Calculated properties

| Compound | Symmetry | Case | Method | Calculated minimum vertical band gap [eV] | experiment |
|---|---|---|---|---|---|
| PbSiP2 | R3m | - | HSE06@PBE | 1.500 | - |
| H2CdGeO4 | Pm | -3% biaxial strain in the (001) plane, other dimensions held | PBE+D3(BJ) | 1.835 | - |
| Ce2ZrO6 | P-3m1 | +1.6% biaxial strain in the (0001) plane | revPBE | 1.768 | - |
| Y2InN3 | P-3m1 | at 5 GPa | GW (G0W0@LDA) | 2.916 | - |
| SnScSbTe4 | - | freestanding sheet | HSE06 | 0.730 | - |
| Al3P2As | C222 | +2.4% biaxial strain in the (001) plane | HSE06@PBE | 1.925 | - |
| Bi2Te3 | R-3m | - | GW (G0W0@PBE) | 0.469 | smallest direct gap 0.18 eV |
| Ge3N4 | I-43d | - | HSE06@PBE | 3.355 | - |
| T1-phase NaNbO3 | Cmcm | - | PBE | 1.774 | NaNbO3 (Pbcm): smallest direct gap 4.45 eV (295 K, spectroscopic ellipsometry) |
| ZnSrBaO3 | Imm2 | at 3 GPa | PBEsol | 0.872 | - |
| GeF2 | Pnma | +3% uniaxial strain along [010] | HSE06@PBE | 5.628 | - |
| pyrochlore Zr2Y2O7 | - | -2.4% biaxial strain in the (001) plane, other dimensions held | PBE0@PBE | 5.182 | - |
| Al6N5As | R32 | at 4.5 GPa | rev-vdW-DF2 | 0.628 | - |
| hexagonal CdTe | - | +0.5% biaxial strain in the (0001) plane | PBE0@PBE | 2.199 | CdTe (P63mc): band gap 1.47 eV (film, UV-Vis absorption) |
| MoSTe | P63mc | - | r²SCAN+D3(BJ)-ATM+SOC | 1.368 | - |
| zinc-blende SiGe | - | at 2 GPa | GW (G0W0@PBE) | 3.123 | - |
| Mg3P2 | P-3m1 | -0.5% biaxial strain in the (0001) plane | GW (G0W0@LDA) | 2.580 | unstrained Mg3P2 (Ia-3): band gap 1.6 eV (approximate value) |
| Sc2InAlN4 | Pmmm | - | PBEsol | 0.807 | - |
| Mg4Zn3O7 | R3m | - | PBE | 2.344 | - |
| SiGe3N4O2 | P1 | +1.6% uniaxial strain along [010], other dimensions held | PBE0@PBE | 5.178 | - |
| SnHf2O6 | I4/mmm | at 4 GPa | PBEsol | 2.023 | - |
| wurtzite ZnSe | P63mc | -2.4% biaxial strain in the (10-10) plane | HSE06@PBE | 2.229 | unstrained ZnSe (wurtzite, P63mc): band gap 2.8 eV |
| SnCa2GeF8 | P4mm | at 3 GPa | rVV10 | 3.595 | - |
| wurtzite AlN | P63mc | - | GW (G0W0@PBE) | 5.881 | band gap 6.23 eV (300 K) |